NbRu4Al (F-43m)
functional: DFT-HSE06
formation energy from the elements: -0.03 eV atom⁻¹

MgZrPt4Ga2 (Amm2)
functional: optPBE-vdW
remark: doubtful: it includes the strain energy of another functional's geometry
formation energy from the elements: -0.82 eV atom⁻¹

TiRu2Al5 (Pmmm)
functional: DFT-PBEsol
formation energy from the elements: -0.41 eV atom⁻¹

IrGe (Pnma)
functional: DFT-r2SCAN
formation energy from the elements: -0.35 eV atom⁻¹
lab value: formation enthalpy -66.21 kJ/mol (direct synthesis calorimetry)

Ba3SSe2 (Immm)
functional: DFT-r2SCAN
formation energy from the elements: -2.40 eV atom⁻¹

Sr2Ni2SiGe5 (Amm2)
functional: MACE-MPA-0 (machine-learned potential)
formation energy from the elements: -0.47 eV atom⁻¹

Co3CuIn4 (P3m1)
functional: optB86b-vdW
remark: doubtful: it includes the strain energy of another functional's geometry
formation energy from the elements: 0.38 eV atom⁻¹

In2Si5 (R-3m)
functional: rMS-RPBEl
remark: doubtful: it includes the strain energy of another functional's geometry
formation energy from the elements: 0.45 eV atom⁻¹

Ba2MnZn2As2O2 (I4/mmm), in the ferromagnetic phase
functional: DFT (LDA)
remark: doubtful: it includes the strain energy of another functional's geometry
formation energy from the elements: -1.37 eV atom⁻¹

Na2CuCl3 (I4/mmm)
functional: DFT-r2SCAN
formation energy from the elements: -1.50 eV atom⁻¹

AgAlO2 (silver aluminate) (R3m)
functional: RPA@r2SCAN
remark: doubtful: it includes the strain energy of another functional's geometry
formation energy from the elements: -1.76 eV atom⁻¹

MnPt2Al (Cmmm)
functional: DFT-PBEsol
remark: not the ground state
formation energy from the elements: -0.65 eV atom⁻¹

Sr4Zr4O11 (Amm2)
functional: DFT-HSE06
formation energy from the elements: -3.29 eV atom⁻¹

Ir3Sn4 (R-3m)
functional: optPBE-vdW
formation energy from the elements: -0.19 eV atom⁻¹

Ta4RhSn (I422)
functional: DFT-r2SCAN
formation energy from the elements: -0.02 eV atom⁻¹

La2CoAg (P21/m)
functional: DFT-r2SCAN
formation energy from the elements: -0.12 eV atom⁻¹

MnRh2Pb4 (P4/mmm)
functional: DFT-HSE06
remark: not the ground state
formation energy from the elements: -0.05 eV atom⁻¹

Ti2W7 (P-3m1)
functional: PET-OMat-S (machine-learned potential)
formation energy from the elements: -0.08 eV atom⁻¹

WAu5Pd2 (Fmmm)
functional: DFT-r2SCAN
remark: doubtful: it includes the strain energy of another functional's geometry
formation energy from the elements: 0.17 eV atom⁻¹

La3Cu3Bi4 (I-43d)
functional: DFT-PBEsol
formation energy from the elements: -0.69 eV atom⁻¹

Cs3Rb2AuSbAs (R3m)
functional: PET-OMAD-S (machine-learned potential)
formation energy from the elements: -0.44 eV atom⁻¹

cubic ScPb2TaO6 (Fm-3m)
functional: MACE-MPA-0 (machine-learned potential)
formation energy from the elements: -2.51 eV atom⁻¹

Ti6NO (R-3)
functional: r2SCAN+rVV10
remark: doubtful: it includes the strain energy of another functional's geometry
formation energy from the elements: -1.35 eV atom⁻¹

Zr2NbSn2Se10 (P3m1)
functional: DFT-HSE06
remark: doubtful: it includes the strain energy of another functional's geometry
formation energy from the elements: -0.93 eV atom⁻¹